First-principles data

Within PET-MAD-S 1.6+D3(BJ) (machine-learned potential), gamma-InSe (+1.5% axial strain in the [11-20] direction) is found to have a mean atomic volume of 29.4 Å3/atom.

Experiment gives CdSb (Pbca) a volume of 28.46 Å³/atom (diffraction). orthorhombic CdSb (cadmium antimonide) (Pbca, No. 61) was studied in PET-OMAD-S (machine-learned potential), where its mean atomic volume equals 28.3 Å3/atom.

Within MACE-MPA-0 (machine-learned potential), hexagonal HgZnS2 (mercury zinc sulfide) (P-6m2, No. 187) is found to have a mean atomic volume of 23.5 Å3/atom.

hexagonal ZrTi2 intermetallic (P6/mmm, No. 191) (+1.5% isotropic strain within the (0001) plane) was studied in DFT-PBE, where its mean atomic volume equals 19.8 Å3/atom.

Within DFT-PBE, orthorhombic La2PtAlSn2 intermetallic (Imm2, No. 44) (+2.4% isotropic strain within the (001) plane) is found to have a mean atomic volume of 27.7 Å3/atom.

rhombohedral InGaN2 (indium gallium nitride) (R3m, No. 160) (-3.6% isotropic strain within the (0001) plane) was studied in DFT-PBE, where its mean atomic volume equals 13.2 Å3/atom.

L10 NiCu was studied in PW91, where its mean atomic volume equals 11.3 Å3/atom.

Within PBE+U, orthorhombic GdRhAg intermetallic (Pnma, No. 62) is found to have a mean atomic volume of 20.7 Å3/atom.

Within PET-OMat-S (machine-learned potential), tetragonal Sr3Ti2HfO9 (strontium titanium hafnium oxide) (P4/mmm, No. 123) (+2.25% isotropic strain within the (001) plane) is found to have a mean atomic volume of 13.4 Å3/atom.

Experimentally, In5S5Cl (P21/m) has a volume of 23.65 Å³/atom (diffraction). Within PET-MAD-S 1.6 (machine-learned potential), monoclinic In5S5Cl (P21/m, No. 11) is found to have a mean atomic volume of 24.3 Å3/atom.

SnSi3C4 (Pmm2) was studied in GFN1-xTB (tight binding), where its mean atomic volume equals 11.7 Å3/atom.

rhombohedral MgSO (R3m, No. 160) (+0.8% isotropic strain within the (0001) plane) was studied in vdW-DF, where its mean atomic volume equals 15.9 Å3/atom.

In the lab, unstrained WSe2 (P63/mmc) shows a volume of 20.15 Å³/atom (diffraction). Within PBE+D3(BJ), 2H-WSe2 (-0.5% isotropic strain within the (0001) plane) is found to have a mean atomic volume of 19.7 Å3/atom.

monoclinic AgBi2 intermetallic (P21/m, No. 11) was studied in MACE-MPA-0 (machine-learned potential), where its mean atomic volume equals 29.5 Å3/atom.

tetragonal SrLaGaO4 (strontium lanthanum gallium oxide) (I4mm, No. 107) (-0.5% isotropic strain within the (100) plane) was studied in DFT-PBEsol, where its mean atomic volume equals 13.1 Å3/atom.

Within PET-OMAD-S (machine-learned potential), tetragonal In2GaAlN4 (indium gallium aluminum nitride) (I-42m, No. 121) is found to have a mean atomic volume of 13.1 Å3/atom.

Within PBE+D3(BJ), trigonal Sn2Pt2S7Se (P3m1, No. 156) (-2.25% isotropic strain within the (0001) plane) is found to have a mean atomic volume of 20.1 Å3/atom.

hexagonal ZrSe2 (zirconium selenide) (P63/mmc, No. 194) was studied in r2SCAN+D3(BJ), where its mean atomic volume equals 25.6 Å3/atom.

Ga6SbBi5 (Pmm2) was studied in DFT-PBEsol, where its mean atomic volume equals 31.1 Å3/atom.

tetragonal LiVF4 (lithium vanadium fluoride) (I41/a, No. 88) (ferromagnetic) was studied in revPBE, where its mean atomic volume equals 11.5 Å3/atom.

As measured, unstrained PtMn (P4/mmm) has a volume of 14.66 Å³/atom (diffraction). PtMn (P4/mmm) (+0.5% biaxial strain in the (110) plane) was studied in optB88-vdW (remark: not the ground state), where its mean atomic volume equals 15.1 Å3/atom.

tetragonal CsErSe4 (cesium erbium selenide) (P4/nbm, No. 125) was studied in DFT-PBEsol (remark: not the ground state), where its mean atomic volume equals 28.2 Å3/atom.

Within DFT-PBE, rhombohedral MgZn4O5 (magnesium zinc oxide) (R3m, No. 160) (+3% isotropic strain within the (0001) plane) is found to have a mean atomic volume of 12.8 Å3/atom.

rhombohedral LiBiO3 (lithium bismuth oxide) (R-3c, No. 167) (under 2.5 GPa) was studied in DFT-PBEsol, where its mean atomic volume equals 11.7 Å3/atom.

Within DFT-PBEsol, rhombohedral FeCoSi4 (iron cobalt silicide) (R-3m, No. 166) (under 10 GPa) is found to have a mean atomic volume of 12.1 Å3/atom.

orthorhombic Cs2Au2Br3Cl3 (Fmm2, No. 42) (-1.2% isotropic strain within the (100) plane) was studied in PET-OMAD-S (machine-learned potential), where its mean atomic volume equals 30.3 Å3/atom.

tetragonal InGaP2 (indium gallium phosphide) (P4/mmm, No. 123) was studied in SevenNet-0 (machine-learned potential), where its mean atomic volume equals 21.9 Å3/atom.

Within DFT-PBE, Zr3Ni4Si6 (I4/mmm) is found to have a mean atomic volume of 14.7 Å3/atom.

VNbO4 (Cm) was studied in DFT-PBEsol, where its mean atomic volume equals 12.5 Å3/atom.

trigonal InGa2NAs2 (P3m1, No. 156) was studied in DFT-PBE, where its mean atomic volume equals 21.3 Å3/atom.

Experiment gives unstrained BaFe2P2 (I4/mmm) a volume of 18.35 Å³/atom (diffraction). tetragonal BaFe2P2 (barium iron phosphide) (I4/mmm, No. 139) (-3% isotropic strain within the (100) plane) was studied in DFT-PBEsol, where its mean atomic volume equals 16.7 Å3/atom.

When CuInW2O8 (C2/c) is measured, the volume is 11.68 Å³/atom (diffraction). monoclinic CuInW2O8 (copper indium tungsten oxide) (P2, No. 3) was studied in PBE+U, where its mean atomic volume equals 12.3 Å3/atom.